- W2Mo2S5Te3 (space group P3m1), Ta substituting for W (next to 6 S), 1 in 6: r2SCAN+rVV10 calculated gap between filled and empty levels 0.000 eV
- Cs2KCdF6 (space group C2/m), neutral Cs vacancy, 30-site supercell, all Δμ = 0 relative to the elemental phases: GGA-PBEsol defect formation energy 6.11 eV
- β′-MoO3 (space group P21/c): HSE calculated widest gap near the Fermi level 2.498 eV, calculated gap between filled and empty levels 2.498 eV [measured: MoO3 (orthorhombic layered, Pnma): band gap 3.0 eV]
- Pt2Cu3Al4 (space group P2/m): HSE density of states within about 0.4 eV of the Fermi level 0.287 states/eV per atom
- La2GeI2 (space group R-3m): DFT-LDA (remark: doubtful: it includes the strain energy of another functional's geometry) energy of formation -1.46 eV per atom
- Mg2SeTe (space group P4/mmm), Sb-for-Se substitution, 25% Sb substitution: r²SCAN lattice constant a 4.096 Å, lattice constant c 5.770 Å, mean distance from the doped site to its 6 nearest neighbours 2.954 Å, change in volume per atom 2.829 %
- Ag4AlIn3Se8 (space group C2): r²SCAN mean electron mass 0.09 electron masses
- YGa3 (space group R-3m), (10-11)-oriented surface, film 10.4 angstroms in thickness: r²SCAN surface energy 0.98 J/m²
- AuGeTe4, film with its surfaces parallel to the (100) planes, about 10 Å thick, orientation given in the ordered crystal's axes, with sulfur in place of the outermost tellurium: rMS-RPBEl (remark: doubtful) density of states within about 0.2 eV of the Fermi level 0.418 states/eV per atom
- AgIn2Sn2 (space group I4mm): r²SCAN (remark: without LO-TO splitting) top optical phonon 105 cm⁻¹
- Sr2CuSi2O7 (space group P-42_1m): TPSSh calculated widest gap near the Fermi level 2.127 eV, calculated gap between filled and empty levels 2.127 eV, largest spin moment on one atom 0.721 μB
- Hf2Zr3N5 (space group I4/mmm), (110) surface, 9.1 Å film: r2SCAN+SOC density of states within about 0.2 eV of the Fermi level 0.369 states/eV per atom
- In2AlN3 (space group P-3m1), (11-20)-oriented surface, film 9.4 angstroms in thickness: GGA-PBEsol work function 4.55 eV
- Ga7P6As (space group Cm), neutral P vacancy (site 6 of 6), 28-site supercell, all Δμ = 0 relative to the elemental phases: GGA-PBEsol (remark: doubtful: it relaxed to a cell whose proportions differ from the given one's by over 8%) defect formation energy 3.23 eV
- Cd3In2GeO8 (space group Cm), neutral O vacancy (site 7 of 8), 28-atom cell: HSE calculated widest gap near the Fermi level 1.606 eV, calculated gap between filled and empty levels 1.606 eV
- RbO2 (space group C2/c), (010) surface, 6.8 Å film: r2SCAN+D3(BJ) calculated band gap 0.00 eV
- La3NiAl5 (space group P31m), neutral antisite Ni on the Al sublattice (9-fold site), 27-site supercell, all Δμ = 0 relative to the elemental phases: HSE (remark: doubtful: it includes the strain energy of another functional's geometry) defect formation energy 0.24 eV
- BaIr2GaSn (space group P4/nmm), neutral antisite Ir on the Sn sublattice, 30 atoms/cell: r²SCAN mean outward shift of the defect site's first shell of neighbours -0.203 Å, largest shift of a host atom 0.261 Å
- Mg2GaIn3O8 (space group R3m): GGA-PBEsol onset of strong absorption (10 per μm) 3.292 eV, reflectance at 589 nm 14.44 %, refractive index at 589 nm 2.219, extinction coefficient at 589 nm 0.110, refractive index at 193 nm 2.122, extinction coefficient at 193 nm 0.588
- HfBi2Sb (space group Cmc21): PET-OMat-S (machine-learned potential) bulk modulus 69 GPa
- HgZn2S2Se (space group R3m), (11-20)-oriented surface, film 3.9 angstroms in thickness: r²SCAN electron affinity 3.62 eV
- Ge2SiC (space group Pm), neutral Ge vacancy (site 2 of 6), 24-atom cell, from the pure elements: PET-OMAD-S (machine-learned potential) defect formation energy 0.68 eV
- Ba2AgCu (space group R3m), neutral Ba vacancy (site 1 of 2), 28 atoms/cell: r2SCAN+SOC density of states within about 0.4 eV of the Fermi level 0.738 states/eV per atom
- Y2IrNi3Ga4 (space group P-4m2): r²SCAN density of states within about 0.4 eV of the Fermi level 0.574 states/eV per atom
- PdAl (space group P213), Zn substituting for Al, 1 in 16: GGA-PBEsol substitution energy 0.98 eV
- Pd2CuIn4 (space group R-3m), neutral In vacancy (6-fold site), 28 atoms/cell: r²SCAN mean outward shift of the defect site's first shell of neighbours 0.060 Å, largest shift of a host atom 0.133 Å
- KTaO3 (space group Pm-3m), Li substituting for Ta, 1 in 8: DFT-LDA (remark: doubtful: it includes the strain energy of another functional's geometry) substitution energy 13.07 eV
- KNaCuAs (space group P2_1/m), Zn-for-Cu substitution, site fraction 1/8: r2SCAN+SOC (remark: doubtful: it includes the strain energy of another functional's geometry) substitution energy 0.53 eV
- Ge9C (space group Imm2), (100) surface, 7.7 Å film: vdW-DF2 ionization potential 4.79 eV
- Sr4SiGe3 (space group Pmm2), As-for-Ge substitution (site 3 of 3), site fraction 1/12: GGA-PBEsol density of states within about 0.4 eV of the Fermi level 0.455 states/eV per atom
- ScNi4As2 (space group P4_2/mnm), (001)-oriented surface, film 5.6 angstroms in thickness: PET-MAD-S 1.6 (machine-learned potential) surface energy 1.76 J/m²
- BaIr2Sn2 (space group Cmme), Ge-for-Sn substitution (4-fold site), site fraction 1/12: AM05 (remark: doubtful: it includes the strain energy of another functional's geometry) substitution energy -0.01 eV